Within GGA-PBE, WNi (#123) is found to have an electronic DOS in a window of about ±0.2 eV centered on the Fermi energy of 0.896 states/eV per atom. Within r²SCAN, the (11-20) surface of InAlSb2 (P3m1) (6.7 Å film) is found to have an average nearest-neighbor distance of 2.705 angstrom, a vertical distance between the film's topmost and bottommost nuclei of 5.135 angstrom and a smallest interatomic separation of 2.643 angstrom. CaPb3I8 (#164) was studied in PBE+D3(BJ), where its B_0 equals 14 GPa. ordered ZnSe0.5Te0.5 (#6) was studied in GGA-PBEsol, where its unit-cell parameter a equals 7.165 angstrom, its b-axis length equals 4.148 angstrom and its unit cell dimension c equals 10.12 angstrom. Within GGA-PBEsol, the BiSbTe(11-20) surface (#156) (film thickness 8.8 Å) is found to have an average nearest-neighbor distance of 2.901 angstrom, a vertical distance between the film's topmost and bottommost nuclei of 7.160 angstrom and a smallest interatomic separation of 2.826 angstrom. Within GGA-PBE, In2WO6 (#136) is found to have a calculated E_g^dir of 1.481 eV. Within r²SCAN, the tetragonal germanium(IV) oxide(100) surface (film thickness 11.1 Å) is found to have a calculated E_g^dir of 2.668 eV. In experiments on bulk GeO2 (rutile, P42/mnm), the band gap is 4.68 eV (10 K, optical absorption). Within GGA-PBEsol, the (110) surface of CoCuAl (F-43m) (7.7 Å film) is found to have a net magnetization of 0.48 μB/atom. A 2D slab of HfZrSe3Te (#6) (layer count 3) was studied in LDA, where its calculated VBM–CBM gap equals 0.00 eV. Zn2SiGeAs4 (#82) was studied in GGA-PBE, where its electron effective mass equals 0.03 m_0. Within rSCAN, the γ-lithium metaborate(110) surface (film thickness 7.4 Å) (remark: doubtful: it includes the strain energy of another functional's geometry) is found to have a specific surface energy of 0.92 J/m^2. The (11-20) surface of ZrSiC2 (R3m) (9.9 Å film) was studied in rSCAN, where its electron affinity χ equals 2.79 eV. Within rigid-ion Morse (force field), the MgZn2O3(110) surface (#36) (film thickness 9.7 Å) is found to have a specific surface energy of 1.28 J/m^2. Within GGA-PBEsol, ZrSc3B2C4 (#38) is found to have an electronic DOS in a window of about ±0.4 eV centered on the Fermi energy of 0.300 states/eV per atom and a mixing energy relative to Sc2BC2 and Zr2BC2 in the I4/mmm structure of -13.98 meV/atom. Within PBE+D3(BJ), trigonal Te (P3121) (remark: doubtful) is found to have a Voigt–Reuss–Hill shear modulus of 19.39 GPa, an isotropic Young's modulus in the Voigt–Reuss–Hill (VRH) scheme of 49.18 GPa, a second-order elastic constant C11 of 49.90 GPa, a second-order elastic constant C12 of 13.78 GPa, a second-order elastic constant C13 of 36.14 GPa and a second-order elastic constant C33 of 82.24 GPa. Experiment gives Te (P3121) a shear modulus of 16.7 GPa (A8), a Young's modulus of 41 GPa, a C11 of 32.8 GPa (trigonal, adiabatic), a C12 of 9 GPa (single crystal, 293 K, ultrasonic), a C13 of 24.9 GPa (trigonal, single crystal, 298 K) and a C33 of 71.7 GPa (single crystal). Li4Cl3F (#221) was studied in GGA-PBEsol, where its mean atomic volume equals 14.6 Å3/atom. Sn2SeO3 (#166) was studied in r²SCAN, where its hole eff. mass (directional harmonic avg.) equals 2.131 m_0. A 2D slab of Mg2H2O3 (#164) (layer count 2) was studied in PBE+D3(BJ), where its electron affinity χ equals 1.01 eV. ordered Ta0.5Nb0.5C (#187) was studied in WC, where its electronic DOS in a window of about ±0.4 eV centered on the Fermi energy equals 0.425 states/eV per atom. RbLaSn2O6 (#123) was studied in GGA-PBE, where its unit-cell parameter a equals 4.122 angstrom, its unit cell dimension c equals 8.282 angstrom, its ρ equals 6.581 g/cm3, its average nearest-neighbor distance equals 2.222 angstrom and its mean interatomic distance between rubidium and its 12 nearest neighbouring atoms equals 3.067 angstrom. Within GGA-PBEsol, neutral oxygen at an interstitial site in willemite-II trisilicon tetranitride (28 atoms per supercell) is found to have a maximum host-atom displacement of 0.513 angstrom. Within r²SCAN, PtHg2 (P4/mmm) (remark: doubtful) is found to have an electronic DOS in a window of about ±0.4 eV centered on the Fermi energy of 0.271 states/eV per atom. Na3Ta2NbO9 (#164) was studied in MACE-MPA-0 (machine-learned potential), where its B_0 equals 184 GPa. LiLaVO4 (P4/nmm) was studied in r²SCAN, where its highest spin magnetic moment among all atomic sites equals 0.747 Bohr magnetons.